DFT results

PET-OMat-S (machine-learned potential) run on tetragonal Ru3Ni (P4/mmm, tetragonal) finished: volume = 13.1 Å³/atom
HSE06 run on tetragonal Au4MnTe4 (I-42m, tetragonal) finished: volume = 27.7 Å³/atom
r2SCAN run on austenitic Ni2MnGa finished: volume = 12.0 Å³/atom
r2SCAN run on Sr3TeS6 (C2/m) finished: volume = 26.8 Å³/atom
PBEsol run on monoclinic AlBiO3 (C2/m, monoclinic), -2% biaxial strain parallel to (001) finished: volume = 11.8 Å³/atom
r2SCAN+rVV10 run on trigonal Ba2NiAg3Si2 (P3m1, trigonal) finished: volume = 23.5 Å³/atom
PET-OMat-S (machine-learned potential) run on Y3Ni3Zn2N2 (R-3m) finished: volume = 15.9 Å³/atom
r2SCAN+rVV10 run on tetragonal Ti2NiCd5 (I4/mmm, tetragonal) finished: volume = 17.7 Å³/atom
PBEsol run on monoclinic SrTa2As2O11 (Cm, monoclinic) finished: volume = 14.7 Å³/atom
LDA run on orthorhombic stannous oxide (SnO) (Pca21, orthorhombic), uniaxial [100] strain of +3% finished: volume = 17.9 Å³/atom [lab value: unstrained SnO (P4/nmm): volume = 18.13 Å³/atom (296 K, diffraction)]
TM run on rhombohedral TlUF6 (R-3, rhombohedral) finished: volume = 16.0 Å³/atom
r2SCAN run on orthorhombic HfZr3SiC2 (Cmcm, orthorhombic) finished: volume = 16.0 Å³/atom
SevenNet-0 (machine-learned potential) run on monoclinic Cu4PbSiS4Se2 (Cm, monoclinic) finished: volume = 20.7 Å³/atom
rVV10 run on monoclinic C10H8N2 (P21/c, monoclinic), uniaxial [001] strain of +2% finished: volume = 10.1 Å³/atom [lab value: unstrained C10H8N2 (P21/c): volume = 10.67 Å³/atom (100 K, diffraction)]
PBEsol run on hexagonal HfNbCS (P63mc, hexagonal) finished: volume = 13.9 Å³/atom
PBEsol run on CaMgHg2Zn3S7 (Cm), at 1 GPa finished: volume = 22.4 Å³/atom
r2SCAN+SOC run on tetragonal Hf2Ge (I4/mcm, tetragonal), -1.6% biaxial strain parallel to (110) finished: volume = 18.7 Å³/atom
PBEsol run on CrV2Te4 (Cm) finished: volume = 21.1 Å³/atom
r2SCAN+SOC run on Ni2CuSn (Fm-3m), -2% biaxial strain in the (111) plane finished: volume = 12.6 Å³/atom [lab value: unstrained Ni2CuSn (Fm-3m): volume = 13.05 Å³/atom (diffraction)]
MACE-MPA-0 (machine-learned potential) run on Ag2SnS2Te (Cmc21), +0.5% uniaxial strain along [100] finished: volume = 27.9 Å³/atom
HSE06+D3 run on orthorhombic Al2NP (Pmma, orthorhombic) finished: volume = 14.1 Å³/atom
r2SCAN run on rhombohedral Ge3Sn4C3 (R3m, rhombohedral), 2.5 GPa finished: volume = 18.6 Å³/atom
PET-OMat-S (machine-learned potential) run on monoclinic YScAlIn3Te6 (C2, monoclinic), C2 configuration, 40% heteroatomic pairs finished: volume = 31.8 Å³/atom
HSE06 run on monoclinic MgIn2SnAs4 (C2, monoclinic) finished: volume = 27.9 Å³/atom